PET-OMAD-S (machine-learned potential) predicts that cubic LuZnSn (F-43m) has a frequency of the lowest Γ-point optical mode (negative values denote imaginary frequencies) of 126.5 cm⁻¹.
PBEsol+D3(BJ) gives cubic InAlSi (F-43m) (in the LiAlSi lattice) a near-Fermi-level density of states (DOS, window half-width ≈ 0.2 eV) of 0.352 states/eV per atom and an average v$_F$ of 9.124 10⁵ m/s.
PET-OMat-S (machine-learned potential) gives tetragonal ScGa$_2$AlN$_4$ (P-4m2) a shear modulus (VRH average) of 77.41 GPa, a Hill Young's modulus E$_H$ of 200.4 GPa, an elastic stiffness c11 of 313.7 GPa, an elastic stiffness c12 of 49.47 GPa, an elastic stiffness c13 of 124.3 GPa and an elastic stiffness c33 of 236.8 GPa.
GFN1-xTB (tight binding) predicts that trigonal GaAlAs$_2$ (P3m1) has an atomic volume of 22.8 Å³ per atom.
PET-OMat-S (machine-learned potential) gives tetragonal Al$_2$BP$_3$ (I-4m2) (uniaxial [100] strain of -1%) a mean phonon thermal conductivity κ$_{ph}$ at a temperature of 300 K of 46.30 W/(m·K), a lattice thermal conductivity perpendicular to the c axis at 300 K of 50.66 W/(m·K) and an orientation-averaged phonon thermal conductivity at 300 K for isotopically pure material of 46.66 W/(m·K).
DFT-PBEsol gives GaN (at 3 GPa) an atomic volume of 11.2 Å³ per atom. Experimentally, GaN (P63mc) at ambient pressure has a volume of 11.52 Å³/atom (diffraction).
DFT-PBEsol predicts that ceria (CeO$_2$) (uniaxial [111] strain of -2%) has a frequency of the lowest Γ-point optical mode (negative values denote imaginary frequencies) of 279.3 cm⁻¹.
DFT-PBEsol gives cubic Zn$_2$AuGe (F-43m) (remark: doubtful: the cell is unstable against strain in DFT) an elastic stiffness c11 of 71.49 GPa, an elastic stiffness c12 of 107.0 GPa and an elastic stiffness c44 of -8.98 GPa.
GW (G0W0@PBE) predicts that zinc-blende BP (F-43m) (-0.75% uniaxial strain along [111]) has a calculated minimum direct energy gap of 4.242 eV. When BP (F-43m) is measured, the smallest direct gap is 4.25 eV (film, photo- and electroreflectance).
DFT-PBE predicts that L12 Pt$_3$Cd has a near-Fermi-level density of states (DOS, window half-width ≈ 0.4 eV) of 0.842 states/eV per atom.
DFT-PBEsol gives hcp Cd (P63/mmc) (+1.6% uniaxial strain along [0001]) a basal-plane ρλ of 12.12 10⁻¹⁶ Ω m² and a c-axis resistivity scaling figure of merit (ρ$_{0λ}$) of 11.89 10⁻¹⁶ Ω m².
DFT-PBEsol gives cubic Mg$_4$Ag$_3$Au (Im-3m) a near-Fermi-level density of states (DOS, window half-width ≈ 0.4 eV) of 0.288 states/eV per atom, a maximum phonon frequency at Γ (simulation cell) of 259.7 cm⁻¹ and a mixing energy relative to MgAg and MgAu in the Pm-3m structure of -4.113 meV/atom.
RPBE predicts that PbZnS2 (P-4m2) has an enthalpy of formation of -0.49 eV/atom.
DFT-PBEsol gives rhombohedral ScPt (R-3m) a calculated band gap of 0.00 eV. Experimentally, ScPt (CsCl type, Pm-3m) has a band gap of 0 eV (a metal, no gap).
GFN1-xTB (tight binding) predicts that trigonal SiC (P3m1) (uniaxial [1-100] strain of -2%) has an atomic volume of 11.4 Å³ per atom. Measurements on unstrained SiC (R3m) find a volume of 10.36 Å³/atom (diffraction).
DFT-PBEsol predicts that GaP (under biaxial strain of -1.6% in the (001) plane) has a volumetric mass density of 4.237 g/cm3, a mean nearest-neighbour distance of 2.341 Å, a distance from gallium to the closest atom in its first coordination shell of 2.341 Å, a maximum distance from Ga to its first-shell neighbors of 2.341 Å and a (001) out-of-plane strain of 1.445 %. When unstrained GaP (zincblende, F-43m) is measured, the density is 4138 kg/m³ (298 K).
DFT-r2SCAN gives Co2P (Fm-3m) an average v$_F$ of 5.654 10⁵ m/s, a shear modulus (VRH average) of 121.6 GPa, a Hill Young's modulus E$_H$ of 312.7 GPa, an elastic stiffness c11 of 472.0 GPa, an elastic stiffness c12 of 129.5 GPa and an elastic stiffness c44 of 96.37 GPa.
DFT-PBEsol gives tetragonal HfTa$_3$C$_4$ (P4/mmm) (in the HfZr$_3$C$_4$ lattice) a near-Fermi-level density of states (DOS, window half-width ≈ 0.2 eV) of 0.345 states/eV per atom.
MACE-MPA-0 (machine-learned potential) gives tetragonal TiRhCuAl (P4mm) (remark: without LO-TO splitting) a maximum zone-center phonon frequency (no LO-TO splitting) of 282 cm⁻¹.
PET-OMAD-S (machine-learned potential) predicts that tetragonal CaC$_2$ (I4/mmm) (under biaxial strain of +1.6% in the (100) plane) has an energy relative to the unstrained structure of 4.335 meV/atom and a ⟨σ$_∥$⟩ (tension positive) of 2.705 GPa.
DFT-PBEsol predicts that Hf2ZrTaN4 (I-4m2) has a frequency of the lowest Γ-point optical mode (negative values denote imaginary frequencies) of 110.6 cm⁻¹, an ab-plane electron-phonon resistivity at 300 K of 22.47 uOhm cm, a c-axis electron-phonon resistivity at 300 K of 24.18 uOhm cm, an electron-phonon mass enhancement parameter λ of 1.316 and an electron mean free path at 300 K of 3.045 nm.
DFT-PBEsol predicts that GaBAs2 (P-4m2) has an atomic volume of 17.8 Å³ per atom.
DFT (LDA) predicts that rorisite (CaFCl) (under biaxial strain of +3% in the (001) plane) (remark: doubtful) has a harmonic average of the effective mass of holes over crystal directions of 1.524 m_0.
B3LYP predicts that cubic YNiSb (F-43m) has a calculated band gap of 0.95 eV.
PET-OMat-S (machine-learned potential) gives hexagonal SrMgGe (P-6m2) an elastic stiffness c44 of 17.12 GPa, an isotropic Poisson ratio (VRH) of 0.262, a longitudinal wave speed c$_L$ in a polycrystal of 3.947 km/s, a shear sound speed (polycrystalline) of 2.240 km/s and a Debye characteristic temperature from elastic data of 242.7 K.
DFT-PBE gives CoNiAl2 (P4/mmm) (remark: doubtful: it includes the strain energy of another functional's geometry) a mixing energy relative to NiAl and CoAl in the Pm-3m structure of 17.79 meV/atom.
DFT-PBEsol gives cubic BAs (F-43m) (-2.4% biaxial strain in the (111) plane) a lattice parameter along the a axis of 4.708 Å, a volumetric mass density of 5.458 g/cm3, a mean nearest-neighbour distance of 2.031 Å, a distance from boron to the closest atom in its first coordination shell of 2.031 Å, a maximum distance from B to its first-shell neighbors of 2.063 Å and a (111) out-of-plane strain of 0.624 %. Measurements on unstrained BAs (F-43m) find a density of 5.22 g/cm³. Measurements on unstrained BAs (zinc blende, F-43m) find a = 4.777 Å (single crystal, 300 K, single-crystal XRD).
DFT-PBE predicts that tetragonal IrCu (P4/mmm) has a bulk modulus B of 227 GPa.
PBE+D3 predicts that trigonal MgGeN$_2$ (P3m1) (under biaxial strain of +1.5% in the (0001) plane) has an energy relative to the unstrained structure of 4.897 meV/atom and a ⟨σ$_∥$⟩ (tension positive) of 4.252 GPa.
DFT-PBE gives rhombohedral VWCP (R3m) a near-Fermi-level density of states (DOS, window half-width ≈ 0.2 eV) of 0.518 states/eV per atom and an average v$_F$ of 3.462 10⁵ m/s.
DFT-PBEsol predicts that gamma-MoC (uniaxial [11-20] strain of -0.75%) has a calculated band gap of 0.00 eV. When unstrained MoC (NaCl type, Fm-3m) is measured, the band gap is 0 eV (a metal, no gap).
PBEsol0 gives cubic YPdBi (F-43m) (in the YNiBi lattice) a calculated minimum direct energy gap of 2.280 eV. Experimentally, unstrained YPdBi (F-43m) has a band gap of 0.1 eV (4.6 K, scanning tunnelling spectroscopy).